Q: What does DFT-PBEsol give for HfTiIr (Imma)?
A: The mean atomic volume is 16.8 A^3/atom.

Q: What does rev-vdW-DF2 give for TaSeS (P3m1) (3 + 3 superlattice)?
A: The mean atomic volume is 20.6 A^3/atom.

Task: estimate the DFT (r2SCAN) result for NbTiMoCo (P4mm).
Answer: mean atomic volume 14.9 A^3/atom

Task: estimate the DFT (r2SCAN) result for Pd3AuIn (C2/c).
Answer: mean atomic volume 16.3 A^3/atom

Task: estimate the r2SCAN+D4 result for KCl.
Answer: mean atomic volume 30.8 A^3/atom
As measured, it has a volume of 31.08 Å³/atom (298 K, diffraction).

Task: estimate the DFT (r2SCAN) result for Mg2NiAl (P63/mmc).
Answer: mean atomic volume 16.6 A^3/atom

Task: estimate the SevenNet-0 (machine-learned potential) result for HfTiO (P2/c) (2 + 2 superlattice).
Answer: mean atomic volume 13.6 A^3/atom

Task: estimate the DFT-PBEsol result for ZrS (P63/mmc).
Answer: mean atomic volume 17.1 A^3/atom
In the lab, ZrS (P4/nmm) shows a volume of 19.88 Å³/atom (diffraction).

Task: estimate the EAM (force field) result for PtCo3 (Pm-3m).
Answer: mean atomic volume 11.9 A^3/atom

Task: estimate the DFT (r2SCAN) result for Pd3CuIn (C2/c).
Answer: mean atomic volume 15.2 A^3/atom

Task: estimate the hybrid DFT (HSE06) result for Mg2RuAg (P4/mmm).
Answer: mean atomic volume 16.1 A^3/atom

Q: What does DFT-PBEsol give for Ca2Al2Ga2SnGe (Cmmm) (1 + 1 superlattice)?
A: The mean atomic volume is 20.5 A^3/atom.

Q: What does DFT-PBEsol give for AlB2-type NbB2 (P6/mmm)?
A: The mean atomic volume is 9.1 A^3/atom.

Task: estimate the PET-OMAD-S (machine-learned potential) result for CuAl2-type Mo2B.
Answer: mean atomic volume 11.9 A^3/atom
Experiment gives it a volume of 12.15 Å³/atom (diffraction).

Task: estimate the DFT-PBEsol result for CoNiCuAl3 (Pmma) (2 + 2 superlattice).
Answer: mean atomic volume 11.9 A^3/atom

Task: estimate the DFT-PBEsol result for AgAuGa2S4 (I-4) (1 + 1 superlattice).
Answer: mean atomic volume 21.2 A^3/atom

Q: What does SG4 give for MoPdPt (Cmmm) (1 + 1 superlattice)?
A: The mean atomic volume is 14.8 A^3/atom.

Q: What does DFT (r2SCAN) give for Fe6AlCd (Pm-3) (1 + 1 superlattice)?
A: The mean atomic volume is 13.3 A^3/atom.

Task: estimate the DFT (r2SCAN) result for Ti2Pt3 (Cmcm).
Answer: mean atomic volume 15.6 A^3/atom

Task: estimate the rev-vdW-DF2 result for NbSeS (P3m1) (3 + 3 superlattice).
Answer: mean atomic volume 20.3 A^3/atom

Task: estimate the DFT-PBEsol result for MgZnC (P4/nmm) (3 + 3 superlattice).
Answer: mean atomic volume 12.2 A^3/atom

Q: What does PET-MAD-S 1.6 (machine-learned potential) give for La4MgAgPb2 (P4/mmm) (3 + 3 superlattice) (remark: doubtful: it relaxed to a cell whose proportions differ from the given one's by over 8%)?
A: The mean atomic volume is 31.0 A^3/atom.

Q: What does PET-OMat-S (machine-learned potential) give for Cs2MoI6 (P-3m1)?
A: The mean atomic volume is 46.2 A^3/atom.

Q: What does PET-OMat-S (machine-learned potential) give for VFePt2 (P4/mmm)?
A: The mean atomic volume is 14.0 A^3/atom.

Task: estimate the hybrid DFT (HSE06) result for Hf4Cr2ZnCd (Pmmm) (1 + 1 superlattice).
Answer: mean atomic volume 18.4 A^3/atom

Q: What does DFT-PBEsol give for Li2PbPH (Cmcm)?
A: The mean atomic volume is 15.3 A^3/atom.

Task: estimate the DFT-PBEsol result for Ti4CrMoCo2 (P4/mmm) (1 + 1 superlattice).
Answer: mean atomic volume 13.5 A^3/atom

Q: What does DFT (LDA) give for AlGaN2 (P3m1) (2 + 2 superlattice)?
A: The mean atomic volume is 10.9 A^3/atom.

Task: estimate the PET-OMat-S (machine-learned potential) result for V6AlGa (Pm-3) (1 + 1 superlattice).
Answer: mean atomic volume 13.8 A^3/atom

Q: What does r2SCAN+D3(BJ) give for Zr2Ti2Ag (Cmme) (2 + 2 superlattice)?
A: The mean atomic volume is 19.2 A^3/atom.

Q: What does DFT (r2SCAN) give for Cs2BiSbS4 (R3m) (2 + 2 superlattice)?
A: The mean atomic volume is 30.1 A^3/atom.

Q: What does MACE-MPA-0 (machine-learned potential) give for Ca2Co2SnSi (P21/m) (2 + 2 superlattice)?
A: The mean atomic volume is 20.3 A^3/atom.